First-principles data

Formula; Symmetry; System; Method; Remark; Result; observed
Zr2Au; I4/mmm; -; r²SCAN+rVV10; -; calculated band gap E_g 0.00 eV; -
PbBr2; -; sheet; r²SCAN+rVV10; -; calculated band gap E_g 3.21 eV; -
CoPdNi; #156; -; r2SCAN meta-GGA; -; "DOS within ~0.4 eV of E_F 1.009 states/eV per atom; spin polarization near the Fermi level -70.44 %; max. atomic spin moment m_s 2.030 μ_B"; -
In2GaAl3N6; #157; -; GGA-PBE; -; E_f -0.66 eV/atom; -
LiMnAsO4(100) surface; #82; d_slab = 12.4 Å; GGA-PBE; -; net magnetization 0.71 Bohr magnetons per atom; -
VSi2; -; (0001) film, ~10 Å thick; r2SCAN meta-GGA; doubtful; electron work function 4.08 eV; -
TiNiSi4; #166; Al-for-Ni substitution (Al_Ni), on 1 of 4 sublattice sites; GGA-PBE; -; DOS within ~0.4 eV of E_F 0.483 states/eV per atom; -
rutile GeO2(001) surface; -; d_slab = 4.3 Å; HSE06@PBE; -; electron affinity 5.96 eV; -
Zr2CN; #123; Cl-for-C substitution (Cl_C), on 1 of 8 sublattice sites; r2SCAN meta-GGA; -; substitution energy E_sub 1.60 eV; -
SrPd2Ge2; I4/mmm; As substituting for Ge, 1 in 10; optB88-vdW; -; DOS within ~0.4 eV of E_F 0.539 states/eV per atom; -
In2S2Se(100) surface; #5; d_slab = 9.9 Å; PBEsol+D3(BJ); -; ionization energy 5.95 eV; -
Mo(111) surface; -; d_slab = 6.3 Å; BLYP; -; electron work function 3.25 eV; work function = 4.3 eV (single crystal, (111) face, thermionic emission)
ordered Si0.5Ge0.5(100) surface; #45; H-terminated 10.2 Å slab; DFT-LDA; doubtful: it includes the strain energy of another functional's geometry; E_surf with the bulk solid and H2 molecules as reference states 0.149 J/m²; -
body-centered tetragonal In(001) surface; -; d_slab = 13.5 Å; GGA-PBEsol; -; electron work function 4.11 eV; In (I4/mmm): work function = 4.12 eV
CdTe; #160; Cl-for-Te substitution (Cl_Te), 12.5% Cl-doped, under +1% (111) epitaxial strain; GGA-PBEsol; -; "lattice constant a 4.621 Å; lattice constant c 11.16 Å; average distance from the dopant site to its 4 nearest neighbors 2.802 Å; relative change in volume per atom -0.230 %"; -
ThB6(311) surface; #221; d_slab = 4.9 Å; GGA-PBEsol; -; DOS within ~0.2 eV of E_F 0.329 states/eV per atom; -
In4Sb4SeSTe10; P1; -; PBE+D3(BJ); -; average distance from S to its 3 nearest neighbors 2.723 Å; -
Fe2P-type Pd2Si(10-10) surface; -; d_slab = 11.2 Å; revPBE; -; electron work function 4.46 eV; Pd2Si (P-62m): work function = 5.1 eV (approximate mid-value of reported values)
Sr2MnO4; -; (001) film, about 12 Å thick, with Ba for the outermost Sr; GGA-PBE; -; max. atomic spin moment m_s 2.617 μ_B; -
Sr2HfSnO6; #87; -; DFT-LDA; -; E_f -3.35 eV/atom; -
ordered InSe0.5S0.5; #187; neutral S self-interstitial (S_i), 32-atom simulation cell; r²SCAN+rVV10; -; "calculated largest energy gap near the Fermi level 0.943 eV; calculated gap between the highest occupied and lowest unoccupied levels 0.943 eV"; -
PbI2(001) surface; #136; d_slab = 7.1 Å; GGA-PBEsol; -; calculated direct band gap 1.641 eV; bulk PbI2 (P-3m1): band gap = 2.3 eV
pyrochlore La2Hf2O7; Fd-3m; -; r2SCAN meta-GGA; -; m_e* 2.19 m₀; -
ordered SiSe0.5S1.5; #8; -; PBE+D3(BJ); -; "directional harmonic mean hole mass ⟨1/m_h*⟩⁻¹ 1.531 m₀; alloy formation enthalpy from the Ibam parent compounds SiSe2 and SiS2 3.668 meV per atom"; -